Calculated properties

WSeTe in P-6m2, +1% biaxial strain in the (0001) plane by GLLB-SC -> mean electron effective mass 0.44 m_e
Ti3C2Si MAX phase, +0.8% (0001) biaxial strain by DFT-PBEsol -> volume 11.9 Å³/atom; vs observed: unstrained Ti3C2Si (P63/mmc): volume 11.89 Å³/atom (diffraction)
Ga2PAs in Ima2 by GFN1-xTB (tight binding) -> energy relative to the P-4m2 order 1.638 meV/atom
SnGeSe2 in Pmn21, No. 31, (010) in-plane biaxial strain of -2.25%, no out-of-plane cell relaxation by DFT-HSE06 -> calculated band gap 0.34 eV
bcc zirconium by rev-vdW-DF2 -> density of states within about 0.2 eV of the Fermi level 1.836 states/eV per atom, mean Fermi velocity 4.022 10⁵ m/s
KYMn2O6 in P-6m2, No. 187 by DFT-PBE -> formation energy -1.96 eV/atom
TaNbC2 in P4/mmm, +0.75% uniaxial strain along [110] by DFT-PBEsol (remark: without LO-TO splitting) -> highest zone-center phonon frequency 620 cm-1
Cd2AuAg in Fm-3m by DFT (LDA) -> lowest optical phonon at the zone centre (negative if imaginary) 89.80 cm⁻¹
Ge3N4 in P31c by DFT-PBEsol -> shear modulus (Hill average) 90.28 GPa, Young's modulus (Hill average) 230.9 GPa, elastic constant C11 298.4 GPa, elastic constant C12 118.0 GPa, elastic constant C13 103.5 GPa; vs observed: Ge3N4 (Fd-3m): shear modulus 188 GPa (laser ultrasonics)
TeMoN3F3 in Cm by rev-vdW-DF2 -> formation energy -0.84 eV/atom
InGaNAs in R3m, -1% biaxial strain in the (0001) plane by MACE-MPA-0 (machine-learned potential) -> energy relative to the unstrained cell 1.922 meV/atom, mean in-plane stress, positive in tension -1.585 GPa
HfTi3O8 in P-4m2, No. 115, -0.5% (100) biaxial strain by DFT-PBEsol -> lattice constant c 9.744 Å, density 5.244 g/cm³, mean distance to the nearest neighbour 1.956 Å, shortest distance from Hf to its first shell of neighbours 1.990 Å, longest distance from Hf to its first shell of neighbours 2.158 Å, strain normal to the (100) plane 0.396 %
titanium orthosilicate in P2, No. 3 by DFT-r2SCAN (remark: doubtful) -> hole mass (harmonic mean over directions) 2.254 m_e
MgHfAgTl in F-43m, No. 216 by DFT-PBEsol -> volume 20.1 Å³/atom
TaHf3Se2Te6 in P3m1, No. 156 by r2SCAN+rVV10 -> density of states within about 0.4 eV of the Fermi level 0.378 states/eV per atom
TiPtSiP in P4/nmm, No. 129 by optB88-vdW (remark: doubtful: it includes the strain energy of another functional's geometry) -> formation energy -0.44 eV/atom
RuPd2Pt3Si3 in Amm2, on the lattice of RuPd2Ni3Si3 by DFT-r2SCAN -> mean distance to the nearest neighbour 2.299 Å, mean distance from the Pt site to its 12 nearest neighbours 2.594 Å
Mn2SeTe in P-4m2, No. 115 by DFT-r2SCAN (remark: not the ground state) -> largest spin moment on one atom 4.455 μB
MnZn5O6 in P3m1, No. 156, [11-20] axis strained uniaxially by -1.5% by rigid-ion Morse (force field) -> energy relative to the unstrained cell 0.830 meV/atom, uniaxial stress, positive in tension -1.503 GPa
tungsten monophosphide in P-6m2, No. 187 by DFT-PBEsol -> formation energy -0.49 eV/atom
Ge2HfN4 in Pm, No. 6 by HSE06@PBE -> calculated smallest direct gap 2.935 eV
TlAlH4 in C2/c, No. 15 by DFT-PBE -> hole mass (harmonic mean over directions) 0.501 m_e, energy relative to the I4/mcm structure -17.03 meV/atom
Al2PAs in Cm by PET-OMat-S (machine-learned potential) (remark: without LO-TO splitting) -> highest zone-center phonon frequency 421 cm-1
ZrPtS4 in P2/m, -3% uniaxial strain along [010] by PBE+D3(BJ) (remark: doubtful) -> mean electron effective mass 0.42 m_e
IrPt2 in Immm, No. 71, +1% (001) biaxial strain by DFT (LDA) -> mean Fermi velocity 3.545 10⁵ m/s
AlC2N in Pmm2, No. 25 by PET-OMat-S (machine-learned potential) -> formation energy 0.37 eV/atom
CsInMoWO8 in P3m1, No. 156 by DFT-PBE -> density 4.206 g/cm³, mean distance to the nearest neighbour 1.940 Å, lattice constant a 5.945 Å, lattice constant c 8.457 Å, mean distance from the In site to its 6 nearest neighbours 2.157 Å
PbAl2HfO6 in P4/mmm, No. 123 by SCAN -> volume 10.0 Å³/atom
La2YCu3O6 in C2/m by DFT-PBEsol -> mean distance from the La site to its 6 nearest neighbours 2.420 Å
Cd6S3Se2Te in Cm, No. 8, [100] axis strained uniaxially by -1% by DFT (LDA) -> longest distance from Cd to its first shell of neighbours 2.749 Å, mean transverse strain 0.371 %
Pb2HfTiO6 in P4/mmm, No. 123 by DFT-r2SCAN (remark: doubtful: it includes the strain energy of another functional's geometry) -> formation energy -2.70 eV/atom
Na3Li3CdBr8 in C2/m, No. 12, (100) in-plane biaxial strain of +1.5%, no out-of-plane cell relaxation by PW91 -> calculated smallest direct gap 3.591 eV